* BeTe4Zn3 (P-4m2, no. 115), +1.2% biaxial strain parallel to (100): LDA strain energy 2.423 meV atom⁻¹, average in-plane stress (tensile positive) 1.321 GPa
* Cl4I2Na2Te (I4/m, no. 87): HSE06 calculated band gap Eg 1.67 eV
* Ca2O3V (Immm, no. 71), +1.6% strain applied along the [010] axis: r2SCAN atomic volume 12.4 A^3/atom
* N2STi2 (I4/mmm, no. 139): LC-ωPBE atomic volume 16.1 A^3/atom
* GeGaSbSe (P3m1): LDA (remark: doubtful: it relaxed to a cell whose proportions differ from the given one's by over 8%; without LO-TO splitting) ω_max(Γ) 286 1/cm
* Si3Ge2Sn (P3m1): PET-OMat-S (machine-learned potential) stiffness matrix element C44 36.64 GPa, isotropic Poisson ratio (VRH) 0.238, calculated Vickers hardness (empirical relation) 6.110 GPa, polycrystalline longitudinal elastic wave velocity vl 5.385 km s⁻¹, polycrystalline shear wave velocity 3.159 km s⁻¹, Debye temperature from elastic constants 362.6 K
* IO3Rb (R3m, no. 160): vdW-DF3-opt2 atomic volume 18.1 A^3/atom; vs measured: IO3Rb (Pm-3m): volume 18.47 Å³/atom (diffraction)
* InOSr3 (Pm-3m, no. 221): BEEF-vdW DOS near EF (about ±0.2 eV) 0.891 states/eV per atom
* As4HgSc4Se (R3m, no. 160): SevenNet-l3i5 (machine-learned potential) atomic volume 29.5 A^3/atom
* NbCrMo (Imma): SevenNet-0 (machine-learned potential) Hill-averaged shear modulus GH 35.80 GPa, aggregate Young's modulus Y (VRH) 101.1 GPa, highest zone-center phonon frequency of the computed cell 260.8 1/cm, NbCr2–NbMo2 mixing energy (Fd-3m endmembers as reference) 12.63 meV atom⁻¹, isotropic Poisson ratio (VRH) 0.412, polycrystalline longitudinal elastic wave velocity vl 5.284 km s⁻¹
* CdS2Sn (R-3m, no. 166): vdW-DF-C09 formation energy from the elements -0.71 eV atom⁻¹
* Ag2S3Ti (Cmc2_1, no. 36): SevenNet-0 (machine-learned potential) (remark: without LO-TO splitting) ω_max(Γ) 415 1/cm
* MgZrNi2 (Amm2): HSE06 (remark: doubtful) average electron speed at the Fermi level 3.706 10⁵ m/s
* In2Na2Se3Te (C2, no. 5): PBEsol+D3(BJ) electron band mass 0.20 m_e
* O8Si3Sn (C2/m, no. 12): revTPSS calculated band gap Eg 3.65 eV
* CoFe2NiP4Pd4 (I-42m, no. 121), strained +4.5% in shear between [100] and [001]: PBEsol lowest Γ-point phonon frequency excluding acoustic modes (imaginary reported as negative) 67.38 1/cm
* C2PbSi5 (Cm, no. 8): r2SCAN+SOC atomic volume 16.1 A^3/atom
* CaCdV2O7 (C2): PET-OMAD-S (machine-learned potential) polycrystalline shear wave velocity 2.660 km s⁻¹, Debye temperature from elastic constants 367.2 K
* GaNV2Zr (Cmcm, no. 63): PET-OMat-S (machine-learned potential) bulk modulus 152 GPa
* Al3Sr2Zn (Cm, no. 8): r2SCAN formation energy from the elements -0.29 eV atom⁻¹
* Sn4SeTe3 (R-3m): MACE-MPA-0 (machine-learned potential) atomic volume 31.3 A^3/atom
* CeFeGe3 (I4mm, no. 107), +1% strain applied along the [001] axis: PBEsol calculated band gap Eg 0.00 eV; vs measured: unstrained CeFeGe3 (BaNiSn3 type, I4mm): band gap 0 eV (a metal, no gap)
* HfO4Sn (I4_1/amd, no. 141): r2SCAN atomic volume 12.9 A^3/atom
* HfZn4Zr3 (Im-3m, no. 229): r2SCAN formation energy from the elements -0.30 eV atom⁻¹
* Al4B2Hf3 (R32, no. 155): PET-OMat-S (machine-learned potential) atomic volume 15.3 A^3/atom
* hexagonal Sb2Te, +3% biaxial strain parallel to (0001): HSE06+D3(BJ) atomic volume 30.4 A^3/atom
* BeMgZn2S4 (P-42m): PBEsol polycrystalline longitudinal elastic wave velocity vl 6.092 km s⁻¹, polycrystalline shear wave velocity 3.186 km s⁻¹, Debye temperature from elastic constants 400.4 K
* BaBiNaO6W (F-43m, no. 216): HSE06 calculated Eg^dir 2.858 eV
* FeGa2N3Zr6 (C2/m, no. 12): PBEsol polycrystalline longitudinal elastic wave velocity vl 5.954 km s⁻¹, polycrystalline shear wave velocity 3.249 km s⁻¹, Debye temperature from elastic constants 432.9 K
* Ag3Cu3Pt2 (Fmmm, no. 69): PBEsol bulk modulus 173 GPa
* Al3CuRu2 (P3m1, no. 156): WC calculated band gap Eg 0.00 eV
* IrMo2Si3 (P4/mmm, no. 123), +3% biaxial strain parallel to (110): r2SCAN atomic volume 13.9 A^3/atom